Simulation summary

* NpS in Fm-3m: DFT (PBEsol) unit-cell parameter a 5.414 Å; vs observed: a = 5.527 Å (300 K)
* Ra2ScSbO6 in Fm-3m: hybrid DFT (HSE06) unit-cell parameter a 8.299 Å
* fergusonite TbTaO4: DFT (PBEsol) unit-cell parameter a 6.961 Å, lattice parameter b 10.94 Å, c lattice constant 5.062 Å, D_calc 9.119 g/cm3, average nearest-neighbor distance 1.964 Å, conventional-cell β 130.3 °; vs observed: b = 11.019 Å (single crystal, 300 K, single-crystal X-ray diffraction, on the paper's own axes)
* InMnF3 in Ama2: DFT (PBEsol) (remark: not the ground state) unit-cell parameter a 4.060 Å, lattice parameter b 13.47 Å, c lattice constant 6.582 Å, D_calc 4.184 g/cm3, average nearest-neighbor distance 2.056 Å, shortest interatomic distance 1.955 Å
* HfZr3NbN5 in I4mm: DFT (r2SCAN) unit-cell parameter a 3.202 Å, c lattice constant 22.84 Å, D_calc 8.723 g/cm3, average nearest-neighbor distance 2.244 Å, shortest interatomic distance 2.178 Å
* TaNi7 in P-6m2, Pd dopant on a Ni site (site 1 of 3), 1 of 21 replaced: DFT (r2SCAN) unit-cell parameter a 5.069 Å, c lattice constant 4.101 Å, mean dopant–neighbour distance over the 12 closest atoms 2.563 Å, volume change per atom 1.523 %
* Ca2GaGeAs in P21/m, P dopant on a Ge site, 1 of 6 replaced: DFT (r2SCAN) unit-cell parameter a 7.337 Å, lattice parameter b 4.115 Å, c lattice constant 8.994 Å, mean dopant–neighbour distance over the 2 closest atoms 2.428 Å, volume change per atom -0.698 %
* PbCdBr2I2 in C2/m: r2SCAN+D3(BJ) unit-cell parameter a 15.19 Å, lattice parameter b 4.300 Å, c lattice constant 7.572 Å, D_calc 5.621 g/cm3, average nearest-neighbor distance 2.922 Å, conventional-cell β 118.8 °
* LaCoC2 in Amm2, Ru dopant on a Co site, 1 of 8 replaced: DFT (r2SCAN) unit-cell parameter a 3.962 Å, lattice parameter b 4.554 Å, c lattice constant 6.131 Å, mean dopant–neighbour distance over the 4 closest atoms 2.085 Å, volume change per atom 1.573 %
* Co6NiCu3 in P3m1, Mn substituting for Cu (site 2 of 3), 16.7% Mn: DFT (PBEsol) unit-cell parameter a 2.461 Å, c lattice constant 20.17 Å, mean dopant–neighbour distance over the 12 closest atoms 2.421 Å, volume change per atom -0.890 %
* ordered Cd0.875Zn0.125S0.875Te0.125 in R3m, Ga dopant on a Cd site (site 4 of 7), 1 of 21 replaced: DFT (r2SCAN) unit-cell parameter a 4.163 Å, c lattice constant 82.12 Å, mean dopant–neighbour distance over the 4 closest atoms 2.447 Å, volume change per atom -0.203 %
* Ag2HgGeS2Se2 in P1: DFT (PBEsol) unit-cell parameter a 5.722 Å, lattice parameter b 5.775 Å, c lattice constant 7.059 Å, D_calc 6.157 g/cm3, average nearest-neighbor distance 2.384 Å, mean bond length at the S site for 4-fold coordination 2.450 Å
* Ba4Mg3 in Cmmm, Al dopant on a Mg site, 1 of 12 replaced: DFT (r2SCAN) unit-cell parameter a 6.788 Å, lattice parameter b 11.96 Å, c lattice constant 7.413 Å, mean dopant–neighbour distance over the 12 closest atoms 3.703 Å, volume change per atom -1.735 %
* 1T-PtS2 in P-3m1, B dopant on a Pt site, 1 of 9 replaced: rev-vdW-DF2 unit-cell parameter a 3.555 Å, c lattice constant 5.048 Å, mean dopant–neighbour distance over the 6 closest atoms 2.337 Å, volume change per atom -1.408 %
* MnGaGe in P4/nmm, Ta substituting for Ge, 1 in 8: DFT (r2SCAN) unit-cell parameter a 4.086 Å, c lattice constant 5.865 Å, mean dopant–neighbour distance over the 9 closest atoms 2.695 Å, volume change per atom 2.377 %
* Cr5Al8 in R3m, Mo dopant on a Cr site (next to 3 Al and 9 Cr), 1 of 10 replaced: DFT (PBEsol) unit-cell parameter a 12.77 Å, c lattice constant 7.814 Å, mean dopant–neighbour distance over the 12 closest atoms 2.582 Å, volume change per atom 2.025 %
* FeIr9Rh2 in P4/mmm: DFT (r2SCAN) unit-cell parameter a 3.828 Å, c lattice constant 11.46 Å
* Y4Zr3O12 in P-1, Ta substituting for Zr (site 2 of 2), 1 in 6: hybrid DFT (HSE06) unit-cell parameter a 6.270 Å, lattice parameter b 6.352 Å, c lattice constant 6.553 Å, mean dopant–neighbour distance over the 6 closest atoms 2.079 Å, volume change per atom -0.406 %
* Nb2W2Mo3C7 in P3m1, P dopant on a C site (site 1 of 7), 14.3% P doping: DFT (r2SCAN) unit-cell parameter a 2.983 Å, c lattice constant 20.43 Å, mean dopant–neighbour distance over the 6 closest atoms 2.425 Å, volume change per atom 5.173 %
* Nb5Te4 in I4/m: DFT (r2SCAN) unit-cell parameter a 10.36 Å, c lattice constant 3.736 Å; vs observed: a = 10.231, c = 3.719 Å (diffraction)
* Pt6NbAl8 in P-31m, far pair: DFT (r2SCAN) unit-cell parameter a 7.418 Å, c lattice constant 10.35 Å, shortest Nb–Nb distance 5.175 Å
* Ta5NbRu6 in C2/m: DFT (r2SCAN) unit-cell parameter a 8.141 Å, lattice parameter b 12.70 Å, c lattice constant 4.327 Å
* CaAu4Al8Si in P4mm, Pt substituting for Au (site 4 of 4), 1 in 8: DFT (r2SCAN) unit-cell parameter a 4.216 Å, c lattice constant 14.51 Å, mean dopant–neighbour distance over the 5 closest atoms 2.495 Å, volume change per atom -0.510 %
* Ca5Au2Sn in Fmmm: DFT (r2SCAN) unit-cell parameter a 11.23 Å, lattice parameter b 11.24 Å, c lattice constant 14.77 Å